compound; space group; case; functional; remark; result; measured
rhombohedral ScP3O9; R32; -; DFT-r2SCAN; -; "volumetric mass density 2.67 g/cm³; E_coh per atom 5.69 eV per atom"; ScP3O9 (I-43d): density 2.53 g/cm³ (calculated from X-ray cell)
orthorhombic AuAl9; Cmcm; -; DFT-r2SCAN; -; "mean linear thermal expansion coefficient at room temperature within the full quasi-harmonic approximation (r2SCAN) 16.9 10⁻⁶/K; fraction of the positive thermal expansion cancelled by negative-Grüneisen phonons at room temperature (r2SCAN) 0.0 %"; -
rock-salt ScN; Fm-3m; -; DFT-HSE06; -; V/N 11.3 Å³/atom; volume 10.94 Å³/atom (diffraction)
orthorhombic ThReAl; Imma; -; isotropic Eliashberg theory in PBEsol; -; isotropic Migdal–Eliashberg critical temperature 4.1 K; -
Sb2SeI; R-3m; -; rev-vdW-DF2; -; V/N 32.5 Å³/atom; -
rhombohedral Hf2C; R-3m; -; DFT-r2SCAN; -; net magnetic moment μ 0.00 μ_B/atom; -
TcIr3; P63/mmc; -; DFT-r2SCAN; -; V/N 14.1 Å³/atom; -
orthorhombic BiGaO4; Cmmm; -; DFT-r2SCAN; -; net magnetic moment μ 0.00 μ_B/atom; -
monoclinic Lu2(CN2)3; C2/m; -; DFT-HSE06; -; theoretical minimum direct energy gap 5.04 eV; -
tetragonal Ga4SbAs2P; I-42m; -; DFT-r2SCAN; -; clamped-ion permittivity ε_∞ computed with the r2SCAN functional 12.17; -
rhombohedral Sb2TeSe2; R-3m; -; r2SCAN+rVV10; -; net magnetic moment μ 0.00 μ_B/atom; -
cinnabar-type HgO; P3_121; -; DFT-r2SCAN; -; V/N 16.8 Å³/atom; HgO (Imm2): volume 16.13 Å³/atom (diffraction)
tetragonal ZnBe2N2; I4/mmm; -; DFT-r2SCAN; -; V/N 10.1 Å³/atom; -
RbBa2Si2Cl; Cmmm; -; DFT-PBEsol; -; formation energy per atom -0.95 eV per atom; -
hexagonal Nd2Zn3P4; P6_3/mmc; -; r2SCANh; 4f moments left out; net magnetic moment μ 0.00 μ_B/atom; -
Mg2HfAl5B4; P-6m2; wavelength: 532, thickness: 10; PBEsol, from the optical spectrum; -; plasma frequency ω_p of the free electrons 7.26 eV; -
monoclinic ZrCl4; C2/m; -; r2SCAN+D4; without LO-TO splitting; top zone-centre optical mode 385 cm⁻¹; -
orthorhombic Li3SrAlTe4; Pnma; -; DFT-r2SCAN; -; "volumetric mass density 3.93 g/cm³; E_coh per atom 3.31 eV per atom"; -
monoclinic Mg3NbON3; Cm; -; r2SCAN+rVV10; -; V/N 10.2 Å³/atom; -
3R-AgGaO2; -; -; DFT-r2SCAN; -; m_e* 0.36 m0; -
orthorhombic LiMgPO4; Pna2_1; -; DFT-HSE06; -; theoretical bandgap energy 7.23 eV; -
monoclinic TaH3As2O9; Cc; -; r2SCAN, static, by perturbation theory; -; "d_powder(ω = 0) 2.31 pm/V; static SHG coefficient d for parallel polarizations in the optimal direction 3.21 pm/V"; -
Mn2TiGa; Fm-3m; -; DFT-r2SCAN; -; "volumetric mass density 6.63 g/cm³; E_coh per atom 3.77 eV per atom; N(E_F) 0.69 per eV per atom"; -
rhombohedral Sr2ThMn2As4; R-3m; -; DFT-r2SCAN; -; "largest site-resolved magnetic moment 4.09 μB; μ_0M 0.00 T; lowest energy among non-FM spin configurations, referenced to FM -280 meV per magnetic atom"; -
ScAlN2; P3m1; -; r2SCAN+rVV10; -; V/N 11.2 Å³/atom; -
cubic RbTl2BO3; P2_13; -; r2SCAN+rVV10; -; "volumetric mass density 7.02 g/cm³; energy relative to competing phases 13 meV atom⁻¹; E_coh per atom 4.61 eV per atom"; -
BiO2; P42/mnm; -; DFT-r2SCAN; -; "volumetric mass density 8.70 g/cm³; energy relative to competing phases 96 meV atom⁻¹; E_coh per atom 3.66 eV per atom; N(E_F) 0.35 per eV per atom"; -
monoclinic Pb(HCO2)2; P2_1/c; -; DFT-r2SCAN; without LO-TO splitting; top zone-centre optical mode 2992 cm⁻¹; -
hexagonal Th2ZnSi3; P-6m2; -; anisotropic Eliashberg theory in PBEsol; -; T_c (aniso. Eliashberg) 0.2 K; -
trigonal Y2O2Se; P-3m1; -; r2SCAN, of the electrons alone, at long wavelengths; -; "refractive index n 2.251; optical birefringence 0.000"; -
filled skutterudite CeFe4P12; Im-3; -; DFT-r2SCAN; -; incompressibility 169 GPa; bulk modulus 162 GPa (filled skutterudite, high-pressure X-ray diffraction)
tetragonal Cu2IBr; P-4m2; temperature: 300, carriers: holes, doping: 19; DFT-r2SCAN; -; "high-frequency dielectric constant used as input to AMSET 5.4; zero-frequency dielectric constant ε(0) given to AMSET 7.3; ħω_po 18 meV; longitudinal elastic stiffness given to AMSET 64 GPa"; -